Calculated properties

crystal, symmetry, system, experiment, theory, mean atomic volume [A^3/atom]
tetragonal GaCdAg6, P4/mmm, -, -, vdW-DF3-opt2, 17.4
monoclinic Ge10SiC, Cm, under 4 GPa, -, DFT-HSE06, 19.7
tetragonal Bi2ZnSn2, I4/mmm, -, -, DFT-PBEsol, 28.4
rhombohedral Al7As4Sb3, R3, -, -, DFT-r2SCAN, 25.5
trigonal Al3Cu4PtNi2, P3m1, under 4 GPa, -, SG4, 13.4
monoclinic GaZnAgS3, Cm, -, -, DFT-r2SCAN, 20.8
tetragonal Li2AgPSe4, I-42m, -, -, SCAN0, 22.8
monoclinic Sc4N2Se3, C2/m, -, -, DFT-HSE06, 19.0
tetragonal Al2Pd5Y, I4/mmm, under 15 GPa, -, PET-OMat-S (machine-learned potential), 14.7
FeAl, Pm-3m, +1.6% biaxial strain in the (111) plane, unstrained FeAl (Pm-3m): volume 12.32 Å³/atom (diffraction), rev-vdW-DF2, 12.0
tetragonal V7Ta, I4/mmm, -, -, PET-MAD-S 1.6 (machine-learned potential), 14.2
monoclinic WZnO4, P2/c, under 10 GPa, "WZnO4 (P2/c) at ambient pressure: volume 11.07 Å³/atom (293 K, diffraction)", DFT-r2SCAN, 10.5
orthorhombic BiIrTe, Pmn21, -, -, vdW-DF2, 28.0
monoclinic MoSnZrO6, Cm, -, -, DFT-r2SCAN, 11.3
tetragonal BiNi6Sc, P4/mmm, -, -, BEEF-vdW, 13.6
tetragonal Zn4Ag4Pd, I4/mmm, -, -, mBEEF, 15.6